InGaMgO4 (R3m, #160)
functional: evGW0@r2SCAN
calculated band gap: 4.0 eV

CdO (R3m, #160)
functional: LDA
calculated band gap: 0.0 eV
expt.: CdO (Fm-3m): optical gap 2.5 eV

orthorhombic SnS (Pnma, #62), external pressure of 1 GPa
functional: HSEsol
calculated band gap: 1.2 eV
expt.: SnS (Pnma) at ambient pressure: band gap 1.09 eV

NbFeCoSi (F-43m, #216)
functional: HSE06
calculated band gap: 0.0 eV

SeS (P1, #1), biaxially strained by -1.5% in the (010) plane
functional: HSE06+D3
calculated band gap: 2.6 eV

GeNH6F (R3m, #160)
functional: vdW-DF3-opt1
calculated band gap: 4.7 eV

BBr3 (P63/m, #176)
functional: HSE06+D3
calculated band gap: 5.1 eV

MgCdSn2Sb4 (I-4, #82)
functional: HISS
calculated band gap: 1.0 eV

YGaF6 (Fm-3m), +1% biaxial strain in the (001) plane
functional: HSE06
calculated band gap: 8.9 eV

InAl3P3As (Amm2, #38), external pressure of 0.5 GPa
functional: LDA
calculated band gap: 0.8 eV

CdHg3Te4 (I-42m), +6.75% shear strain between [001] and [110]
functional: HSE06
calculated band gap: 0.2 eV

Mg2Cd3S5 (I-4m2, #119)
functional: HSE06
calculated band gap: 2.9 eV

Al2NP (Pmc21)
functional: M06-HF
calculated band gap: 5.9 eV

Ti4MoPd (P4/mmm, #123)
functional: r2SCAN
calculated band gap: 0.0 eV

SbTaO4 (Cmc21)
functional: HSE06
calculated band gap: 3.9 eV
expt.: SbTaO4 (phase not stated): band gap 3.7 eV (powder)

WV3C4 (Amm2, #38)
functional: TM
remark: doubtful: the cell isn't fully relaxed
calculated band gap: 0.0 eV

HfCuIn (Immm, #71)
functional: HSE06
calculated band gap: 0.0 eV

Ca4ZnCd3Si4 (Imm2)
functional: PBEsol
calculated band gap: 0.0 eV

CdHgS2 (C2, #5)
functional: LDA
calculated band gap: 0.6 eV

GeSn2 (P3m1, #156), +1.5% strain applied along the [0001] axis
functional: LDA
calculated band gap: 0.0 eV

Mg2Cu3S4Te (R3m, #160), +1.5% strain applied along the [0001] axis
functional: r2SCAN
calculated band gap: 0.0 eV

Al3GaSb4 (P-43m, #215)
functional: HSE06
calculated band gap: 1.1 eV

Li2TaNbO6 (Amm2, #38)
functional: HSE06
calculated band gap: 5.0 eV

BaCd2AuZn (I4mm, #107), in the BaMg2AuZn lattice
functional: HSE06
calculated band gap: 0.0 eV

BaCu3O4 (Cmmm)
functional: PBEsol+SOC
calculated band gap: 0.0 eV

LuNi2Si2 (I4/mmm, #139), -2% strain applied along the [100] axis
functional: HSE06
calculated band gap: 0.0 eV

BaCu2O2 (I41/amd, #141)
functional: B3PW91
calculated band gap: 3.0 eV

Cu2CdSiS2Te2 (C2, #5)
functional: r2SCAN
calculated band gap: 1.0 eV

YAuGa (P63/mmc, #194)
functional: HSE06
calculated band gap: 0.0 eV

Sn5SSeTe3 (Cm, #8), in the Ge5SSeTe3 lattice
functional: PBEsol
calculated band gap: 0.0 eV

SrCd2Bi2 (C2/m, #12), in the SrZn2Bi2 lattice
functional: HSE06
calculated band gap: 0.2 eV

alpha-CuGaO2, under biaxial strain of +1% in the (10-10) plane, other dimensions fixed
functional: LDA
calculated band gap: 1.0 eV
expt.: unstrained CuGaO2 (R-3m): band gap 2.55 eV (powder, optical absorption)